DFT results

| Compound | Space group | Case | lab value | Functional | Remark | Result |
|---|---|---|---|---|---|---|
| SrAu3 | Pnma | - | - | r²SCAN+rVV10 | - | net magnetic moment 0.00 μB/atom |
| Mn2CoB2 | P4/mbm | - | - | DFT (r2SCAN) | - | density 6.96 g/cm³; energy above competing phases 8 meV/atom; cohesive energy 5.10 eV/atom; states at Fermi level 0.34 per eV per atom |
| InAl2P3 | Cc | interstitial N | - | r²SCAN, against HSE06's band edges | - | defect's donor level, below the conduction-band bottom 1.71 eV; defect's acceptor level, above the valence-band top 1.44 eV; defect's deepest level, from the nearer band edge 0.88 eV |
| Ca4N2S | Pnma | - | - | r²SCAN+rVV10 | - | net magnetic moment 0.00 μB/atom |
| Sm3Rh2Ge3 | Cmcm | - | - | DFT (r2SCAN) | - | density 8.67 g/cm³; energy above competing phases 10 meV/atom; states at Fermi level 0.50 per eV per atom |
| Li3TeSe3Cl | R3m | - | - | the study of doping limits (r²SCAN+rVV10, against HSE06's band edges) | - | n-type doping limit below the conduction-band bottom 0.30 eV; p-type doping limit above the valence-band top 0.81 eV |
| TiMn15Ni16 | Fm-3m | - | - | DFT (r2SCAN) | - | bulk modulus 154 GPa |
| olivine-type calcium thiosilicate | - | - | - | DFT (r2SCAN) | - | density 2.27 g/cm³; energy above competing phases -40 meV/atom; cohesive energy 4.72 eV/atom |
| silver indium telluride chalcopyrite | - | - | band gap = 1.04 eV | DD-RSH-CAM | - | theoretical band gap by DD-RSH-CAM 1.39 eV |
| TiAl2 | Cmmm | elements: metals | - | DFT (r2SCAN) | - | energy of the cheapest swap of two unlike atoms 1.61 eV |
| CdZn4Se5 | R3m | - | - | r²SCAN+rVV10 | - | volume 23.5 Å³/atom |
| Y2Ni12Si7 | P-6 | - | - | DFT (r2SCAN) | - | volume 12.6 Å³/atom |
| ZnGa4As4S | R3m | (11-20) surface | - | r²SCAN+rVV10 | - | semilocal electron affinity 4.00 eV; semilocal ionisation energy 5.09 eV |
| CoPt7N16 | R-3 | - | - | DFT (r2SCAN) | - | formation energy 0.35 eV/atom |
| Sc2In4O9 | P-3c1 | - | - | DFT (r2SCAN) | - | formation energy -2.48 eV/atom |
| C14 Nb2Co3Si | - | - | - | DFT (r2SCAN) | the magnetic order is undecided | largest atomic moment 0.64 μB; magnetisation 0.00 T; size of the spin polarisation at Fermi level 0.00 %; lead of parallel spins over the best other order -3 meV per magnetic atom |